Benchmark for CuP2 (P21/c)

Lattice thermal conductivity at 300 K: calculated: Boltzmann equation in PET-MAD, on a structure that the potential relaxed and DFT didn't, by the Boltzmann equation in a learned potential 2.44 W/(m K) | lab: 4.66 W/(m K) (thermal conductivity, single crystal, in the basal plane, 300 K, less the electrons' part, steady-state comparative method); 3.57 W/(m K) (thermal conductivity, single crystal, along a, 300 K, less the electrons' part, steady-state comparative method)